First-principles data

r²SCAN run on hafnium tin oxide Hf3SnO8 (Cmmm, #65) finished: total (electronic + ionic) dielectric constant = 21; vs experiment: Hf3SnO8 (alloy, Pbcn): static permittivity = 13 (dielectric measurement)
HSE run on Ho2MgGeO6 (Pca21) finished: total (electronic + ionic) dielectric constant = 12